Calculated properties

perovskite lanthanum lutetium oxide, +1% uniaxial strain parallel to [100] | rev-vdW-DF2 | calculated Eg^dir 4.579 eV [expt.: unstrained LaLuO3 (perovskite, Pnma): optical gap = 5.6 eV]
CaBeSi (F-43m) | PBEsol+D3(BJ)+SOC | hole effective mass mh* harmonically averaged over directions 0.479 m_e
Ga2Al2P3Bi (P3m1) | GFN1-xTB (tight binding) | Hill-averaged shear modulus GH 23.79 GPa | Hill-averaged Young's modulus 62.54 GPa | elastic constant C11 92.84 GPa | elastic constant C12 43.70 GPa | elastic constant C13 31.56 GPa | elastic constant C33 105.7 GPa
MgZn3Se4 (P-43m) | HSE06 | cell volume per atom 23.9 Å^3/atom
CaPd2As2 (I4/mmm) | PBEsol | bulk modulus 101 GPa
In4GaAs3Sb2 (R3m), +1.5% biaxial strain in (11-20), no Poisson relaxation | PBEsol | calculated band gap 0.00 eV
vanadium diboride (R-3m), -0.8% uniaxial strain parallel to [0001] | r2SCAN | lattice parameter a 2.936 Å | lattice parameter c 19.86 Å | crystal density 4.877 g/cm3 | avg. NN distance rNN 1.870 Å | shortest B–neighbor distance in the first coordination shell 1.696 Å | longest B bond length in the first coordination shell 1.792 Å [expt.: unstrained VB2 (hexagonal, P6/mmm): density = 5.1 g/cm³ (theoretical density)]
Cs2TlVSe4 (I-42m), under uniaxial strain of -2.25% in the [110] direction, other dimensions fixed | r2SCANh | calculated band gap 2.49 eV
BaMg2AuZn (I4mm) | r2SCAN | mean density of states in a window of roughly ±0.2 eV centred on EF 0.665 states/eV per atom | directionally averaged bare plasma frequency 4.997 eV | intraband plasma frequency ωp (E ∥ ab) 5.096 eV | ħω_p,c 4.794 eV | directionally averaged resistivity–mean free path product 13.10 10⁻¹⁶ Ω m² | basal-plane ρλ 12.09 10⁻¹⁶ Ω m²
In2GaP3 (I-4m2) | mBEEF | calculated band gap 1.30 eV
SnSi4Ge2C (Pm), +2% biaxial strain in the (001) plane | r2SCAN+SOC | calculated band gap 0.00 eV
VIr (I41/amd), at the lattice parameters of TaIr | HSE06 | calculated band gap 0.00 eV
ScAlB4 (P6/mmm), 1:1 superlattice | PET-OMat-S (machine-learned potential) | Hill-averaged shear modulus GH 137.7 GPa | Hill-averaged Young's modulus 333.2 GPa | elastic constant C11 551.6 GPa | elastic constant C12 35.89 GPa | elastic constant C13 42.05 GPa | elastic constant C33 397.4 GPa
Al3NP2 (P63mc) | PBEsol | lowest optical phonon frequency at Γ (imaginary shown as negative) 56.73 cm⁻¹
ilmenite-type zinc metagermanate (R-3) | PET-OMAD-S (machine-learned potential) | cell volume per atom 9.9 Å^3/atom
TlPF6 (R-3) | PET-MAD-S 1.6 (machine-learned potential) | cell volume per atom 14.4 Å^3/atom [expt.: TlPF6 (Pa-3): volume = 15.64 Å³/atom (diffraction)]
MgGa3 (Pm-3m) | MN12-SX | mean density of states in a window of roughly ±0.2 eV centred on EF 0.303 states/eV per atom | mean magnitude of the group velocity on the Fermi surface 13.92 10⁵ m/s
Y3Si2 (P4/mbm), at the lattice parameters of Sc3Si2 | HISS | calculated band gap 0.00 eV
GaAl6N4As3 (R3m) | HSE06 (remark: doubtful: it includes the strain energy of another functional's geometry) | formation energy from the elements -0.53 eV/atom
V3NbRu2 (P4/mmm) | PBEsol | bulk modulus 241 GPa
Zr3Ti3Ge2As (P-62m), +1% biaxial strain in the (0001) plane | HSE06 | mean density of states in a window of roughly ±0.2 eV centred on EF 0.270 states/eV per atom | E(ε) − E(0) 2.431 meV/atom | average in-plane stress (tensile positive) 1.978 GPa
HfNb2TiN2 (Pm) | SevenNet-l3i5 (machine-learned potential) (remark: without LO-TO splitting) | highest Γ-point phonon frequency 556 cm⁻¹
CsBrF2 (R-3m), +1.5% biaxial strain in (0001), no Poisson relaxation | RS-DDH | calculated Eg^dir 6.975 eV
disilicon dinitride oxide (Cmc21), under biaxial strain of -1.6% in the (100) plane | GW (G₀W₀@PBEsol) | calculated Eg^dir 7.311 eV